DFT results

formula, symmetry, system, functional, remark, result, lab value
Zr3Al3C5, No. 187, -, r2SCAN, -, bulk modulus 204 GPa, Zr3Al3C5 (P63/mmc): bulk modulus = 202 GPa (ceramic)
Y6UO12, No. 148, -, r2SCAN, -, density 5.98 g/cm³; energy above competing phases -24 meV/atom; cohesive energy 7.22 eV/atom, -
Na2Mn5Ge2O10, C2, -, r2SCAN+U, -, density 3.97 g/cm³; energy above competing phases 60 meV/atom, -
LaPdIn2, No. 63, -, PBE, -, density 8.12 g/cm³; energy above competing phases -7 meV/atom; cohesive energy 3.82 eV/atom; states at Fermi level 0.86 per eV per atom, -
CaFe2S4, No. 97, -, r2SCAN, -, volume 21.3 Å³/atom, -
BeSiO3, No. 15, -, r2SCAN, -, formation energy -2.95 eV/atom, -
Co2Ni2PtBe, No. 123, -, r2SCAN, the magnetic order is undecided, net magnetic moment 0.00 μB/atom, -
NaTl2O2F3, R-3m, -, r2SCAN+rVV10, -, volume 16.0 Å³/atom, -
ThCl2F2, No. 13, -, r2SCAN+rVV10, -, formation energy -3.51 eV/atom, -
AcSbTe, Pnma, -, r2SCAN+rVV10, -, cohesive energy 4.52 eV/atom, -
(CO2)(Br2), No. 12, -, r2SCAN+rVV10, -, net magnetic moment 0.00 μB/atom, -
TiNb2Sn, P42/mmc, -, PBE, -, largest atomic moment 0.12 μB; magnetisation 0.04 T; size of the spin polarisation at Fermi level 4 %; lead of parallel spins over the best other order 1 meV per magnetic atom, -
BaCu2Sn2, No. 12, -, r2SCAN, -, density 6.81 g/cm³; energy above competing phases 34 meV/atom; cohesive energy 3.65 eV/atom; states at Fermi level 0.41 per eV per atom, -
Sb2O3, No. 150, -, r2SCAN+rVV10, -, formation energy -1.31 eV/atom, "Sb2O3 (β, cubic, Fd-3m): formation enthalpy = -721 kJ/mol, or -1.49 eV/atom"
Ra2VNF6, No. 65, -, r2SCAN+U, -, formation energy -3.28 eV/atom, -
Cs2AgBiF6, No. 87, -, r2SCAN+rVV10, -, density 5.78 g/cm³; cohesive energy 3.78 eV/atom, -
Tl3Au4Te3, P21/m, -, r2SCAN+rVV10, -, net magnetic moment 0.00 μB/atom, -
Mn4Co4N, No. 139, "double counting: fixed, kelvin: 600", PBEsol+DMFT at 600 K with a fixed double counting, -, "magnetic ions' share of the states at the poorer edge of the gap by DMFT, taken as 0 if there is no gap or a wide band sets it 0.0 %", -
stannite-type Cu2MgSnSe4, -, -, HSEsol, -, formation energy -0.65 eV/atom, -
ZrNb3, No. 223, -, r2SCAN, -, formation energy 0.15 eV/atom, -
BaHgSn, No. 194, -, r2SCAN+rVV10, -, volume 33.4 Å³/atom, volume = 33.17 Å³/atom (diffraction)
CsCuSe, No. 63, -, PBE, -, formation energy -0.70 eV/atom, -
BaPbZrO4, No. 8, -, HSE06, -, volume 16.4 Å³/atom, -
CsFeS2, No. 71, -, PBE, -, net magnetic moment 0.00 μB/atom, -
double perovskite Y2CoMnO6, -, -, r2SCAN+U, -, largest atomic moment 2.73 μB; magnetisation 0.64 T; lead of parallel spins over the best other order 9.4 meV per magnetic atom, -
LiBe2BO4, Pc, -, PBE, -, volume 7.2 Å³/atom, -
half-Heusler MgCuBi, -, -, HSE06, -, calculated band gap 0.00 eV, -
B2 YRh, No. 221, -, PBE, -, volume 20.2 Å³/atom, volume = 19.77 Å³/atom (diffraction)
Li14Si3O13, No. 5, -, HSE06, -, calculated least direct gap 6.61 eV, -
Mg3Tc2H15, No. 146, -, r2SCAN, -, density 2.52 g/cm³; energy above competing phases 92 meV/atom; cohesive energy 2.76 eV/atom, -
OsIn2Ga, No. 136, -, PBE, -, formation energy -0.06 eV/atom, -
Na4EuSi2Te6, No. 5, -, PBE, -, volume 32.2 Å³/atom, -